Simulation summary

| crystal | space group | system | functional | remark | result | experimental value |
|---|---|---|---|---|---|---|
| intermetallic TaGa2Ag | Fmmm | - | MACE-MPA-0 (machine-learned potential) | - | atomic volume 16.9 Å3/atom | - |
| rhombohedral bismuth(III) selenide | R-3m | - | r²SCAN+D3(BJ) | - | lattice constant a 4.143 Å; c 29.25 Å; crystallographic density Dx 7.502 g/cm³; mean nearest-neighbour (NN) spacing 2.897 Å; mean layer spacing 9.750 Å | a = 4.14, c = 28.701 Å (rhombohedral, 300 K, hexagonal setting, powder XRD), density = 7.51 g/cm³ (tetradymite) |
| MnFe3Pt5Ni7 | P2 | - | DFT-PBEsol | - | atomic volume 12.3 Å3/atom | - |
| BiGeSbTe4 | R3m | isolated sheet, 2 layers | optB88-vdW | doubtful | ionization potential (IP) 5.36 eV | - |
| intermetallic CoPd(10-10) surface | P-3m1 | 6.8 Å film | DFT (LDA) | - | mean nearest-neighbour (NN) spacing 2.436 Å; film thickness measured between the outermost atomic centers 5.339 Å; min. internuclear distance 2.330 Å | - |
| lead tin selenide (PbSnSe2) | R-3m | (11-20) surface, 8.7 Å film | optB88-vdW | - | calculated smallest valence-to-conduction band gap at the same k-point 1.034 eV | - |
| SeTe2Y2 | Amm2 | - | DFT (LDA) | - | lattice constant a 9.569 Å; length of lattice vector b 4.508 Å; c 7.800 Å; crystallographic density Dx 5.053 g/cm³; mean nearest-neighbour (NN) spacing 2.883 Å; mean bond length at the Se site for 3-fold coordination 2.601 Å | - |
| ordered Cd0.5Zn0.5Te | R3m | - | PBE+D3 | - | calculated band gap 0.80 eV | - |